{"compound": "GaRh3", "space_group": "Pm-3m", "method": "vdW-DF2", "remark": "without LO-TO splitting", "maximum zone-center phonon frequency (no LO-TO splitting) [cm⁻¹]": 188}
{"compound": "NaO", "space_group": "P63/mmc", "measured": "NaO (P-62m): highest zone-centre phonon 794 cm⁻¹ (powder, Raman)", "method": "r2SCAN", "remark": "without LO-TO splitting", "maximum zone-center phonon frequency (no LO-TO splitting) [cm⁻¹]": 783}